We ran DFT (r2SCAN) on IrCuAl2 (Cmme) (-2.4% uniaxial strain along [010]) and found that its density of states within about 0.2 eV of the Fermi level is 0.080 states/eV per atom, its energy relative to the unstrained cell is 7.615 meV/atom and its uniaxial stress, positive in tension is -7.682 GPa.

We ran vdW-DF2 on CuMg2 (No. 123) and found that its energy of formation is -0.09 eV per atom. Experiment gives CuMg2 (Fddd) a formation enthalpy of -0.0995 eV/atom (298 K).

We ran rev-vdW-DF2 on As2S2Se (No. 166) and found that its volume is 21.3 Å³ per atom.

When OsCsF6 (No. 166) is calculated with DFT (PBEsol), the net moment is 0.38 μB per atom.

When Al2SSe2 (No. 9) is calculated with MACE-MPA-0 (machine-learned potential), the volume is 24.8 Å³ per atom.

We ran mBEEF on CrPdSe4 (No. 10) (spin polarization neglected) and found that its density of states within about 0.4 eV of the Fermi level is 0.764 states/eV per atom.

When SrBaO2 (No. 123) is calculated with MACE-MPA-0 (machine-learned potential), the shear modulus (Hill average) is 43.14 GPa, the Young's modulus (Hill average) is 108.2 GPa, the elastic constant C11 is 128.8 GPa, the elastic constant C12 is 47.84 GPa, the elastic constant C13 is 42.04 GPa and the elastic constant C33 is 137.2 GPa.

We ran hybrid DFT (HSE06) on PtSnZrS6 (No. 156) and found that its theoretical smallest direct gap is 2.065 eV.

When CuBaSO (No. 47) is calculated with AM05, the theoretical band gap is 0.00 eV.

When Nb6Al2MgC3 (No. 8) (ordering with Cm symmetry, 67% of pairs unlike) is calculated with DFT (r2SCAN), the density of states within about 0.4 eV of the Fermi level is 0.362 states/eV per atom.

We ran DFT (PBEsol) on Ca8Mg6AlCd (Cmmm) and found that its energy of formation is -0.14 eV per atom.

When Cu2Mg2Ba3As4 (No. 164) is calculated with hybrid DFT (HSE06), the volume is 26.0 Å³ per atom.

We ran DFT (PBEsol) on Hf4C3S (No. 65) and found that its theoretical band gap is 0.00 eV.

When CaPS3 (No. 148) (under uniaxial strain of +4.5% in the [1-100] direction) is calculated with r²SCAN+D3(BJ), the theoretical band gap is 3.00 eV.

We ran DFT (r2SCAN) on AgAu8 (No. 139) (remark: doubtful: the k-mesh, or the interpolation on it, may be too coarse) and found that its lattice constant a is 10.48 Å, its lattice constant c is 2.898 Å, its mean distance to the nearest neighbour is 2.854 Å, its shortest distance from Au to its first shell of neighbours is 2.852 Å and its longest distance from Au to its first shell of neighbours is 2.898 Å.

When SiSn (No. 82) (-1.6% (001) biaxial strain) is calculated with DFT (LDA), the mean electron mass is 0.25 electron masses.

We ran vdW-DF2 on Al6N5As (No. 146) and found that its energy of formation is -1.23 eV per atom.

We ran DFT (r2SCAN) on Hf2OF5 (No. 71) and found that its density of states within about 0.2 eV of the Fermi level is 0.366 states/eV per atom.

We ran DFT (r2SCAN) on VNbO5 (No. 129) and found that its lattice constant a is 6.772 Å, its lattice constant c is 4.088 Å, its density is 3.965 g/cm³ and its mean distance to the nearest neighbour is 1.727 Å.

We ran DFT (r2SCAN) on Sc2Ag2Te3Se (No. 7) and found that its theoretical band gap is 1.80 eV.

When Pb3Sn3Se4Te2 (C2/m) (+6.75% shear strain between [010] and [001]) is calculated with hybrid DFT (HSE06), the theoretical band gap is 0.00 eV.

When tetragonal TiCaO3 is calculated with evGW@r²SCAN, the theoretical band gap is 4.97 eV. Measurements on TiCaO3 (Pnma) find a band gap of 3.2 eV (powder, 295 K, UV-vis absorption).

We ran DFT (r2SCAN) on Au3Pd3Mo2 (No. 59) (remark: doubtful) and found that its density of states within about 0.4 eV of the Fermi level is 0.781 states/eV per atom, its spin polarisation near the Fermi level is 4.61 % and its largest spin moment on one atom is 1.953 μB.

We ran DFT (LDA) on BiMnLiO (No. 51) and found that its largest spin moment on one atom is 3.166 μB.

We ran hybrid DFT (HSE06) on GaAlAu2Se4 (No. 82) and found that its theoretical smallest direct gap is 0.762 eV and its median energy of the optical transitions is 5.232 eV.

When Ga2BaSe2Te2 (No. 66) is calculated with hybrid DFT (HSE06), the energy of formation is -1.09 eV per atom.

We ran PBEsol+DMFT on Zr3NbGa2C2 (P-6m2) and found that its largest lasting moment of a d shell in the paramagnet is 0.000 μB, its largest instantaneous moment of a d shell is 1.695 μB and its mass enhancement of the quasiparticles is 1.027.

We ran r²SCAN+rVV10 on Ni2CaSb2O4Se2 (No. 139) (under uniaxial strain of -1.2% in the [110] direction) and found that its density of states within about 0.4 eV of the Fermi level is 0.467 states/eV per atom, its energy relative to the unstrained cell is 1.457 meV/atom and its uniaxial stress, positive in tension is -2.121 GPa.

We ran DFT (PBEsol) on Rb2LaYO4 (P2/m) and found that its hole mass (harmonic mean over directions) is 1.076 m_e, its shear modulus (Hill average) is 43.04 GPa, its Young's modulus (Hill average) is 109.3 GPa, its Poisson's ratio (Hill average) is 0.269 and its longitudinal speed of sound in a polycrystal is 5.055 km/s.

We ran hybrid DFT (HSE06) on fcc Ag (-0.75% (111) biaxial strain) (remark: doubtful: the k-mesh, or the interpolation on it, may be too coarse) and found that its volume is 17.7 Å³ per atom. In experiments on unstrained Ag (Fm-3m), the volume is 17.05 Å³/atom (293 K, diffraction).

When PtYCd2 (No. 63) is calculated with PET-OMat-S (machine-learned potential), the volume is 22.3 Å³ per atom.

We ran DFT (r2SCAN) on VScMg2O6 (No. 146) and found that its energy of formation is -3.06 eV per atom.